UO2Cl2 [Pnma, no. 62] by PBE → formation energy -2.40 eV/atom [expt.: formation enthalpy = -1243.9 kJ/mol (298.15 K)]
Be3(SO4)2Cl2 [I-4, no. 82] by HSE06 → formation energy -1.81 eV/atom
LiAs5O12 [P21/m, no. 11] by PBEsol → formation energy -1.31 eV/atom
WC-type MoN [P-6m2] by PBE → formation energy -0.30 eV/atom [expt.: MoN (phase not stated): formation enthalpy = -70 kJ/mol, or -0.363 eV/atom]
GeF2 [Pnma, no. 62] by r2SCAN+rVV10 → formation energy -2.17 eV/atom [expt.: GeF2 (P212121): formation enthalpy = -157.35 kcal/mol, or -2.2745 eV/atom (298 K)]
PbCl4 [P21/m, no. 11] by PBE → formation energy -0.73 eV/atom
CrRuCl6 [P-62m] by r2SCAN+U → formation energy -1.06 eV/atom
Na2VBr2Cl2 [Cmmm] by r2SCAN+U → formation energy -1.72 eV/atom
YF3 [P63/mmc] by optB86b-vdW → formation energy -3.96 eV/atom [expt.: YF3 (YF3 type, Pnma): formation enthalpy = -1720 kJ/mol, or -4.457 eV/atom]
Rb2Ag2F13 [C2] by r2SCAN → formation energy -1.38 eV/atom
Mn2C [Pbcn] by r2SCAN → formation energy -0.05 eV/atom
Rh5Be4Ge [P4/nmm, no. 129] by r2SCAN → formation energy -0.67 eV/atom
MnTiO3 [R3c] by PBEsol → formation energy -2.40 eV/atom [expt.: MnTiO3 (hexagonal, R-3): formation enthalpy = -1359 kJ/mol (298 K)]
Cs3Fe2Cl7F2 [Cm, no. 8] by r2SCAN+U+rVV10 → formation energy -1.91 eV/atom
Ta2Ni3Ir2Pt [Amm2] by r2SCAN → formation energy -0.54 eV/atom
β-GaO(OH) by optB86b-vdW → formation energy -1.65 eV/atom [expt.: GaO(OH) (Pnma): formation enthalpy = -705.1 kJ/mol (powder, from solubility measurements and heat-capacity entropy)]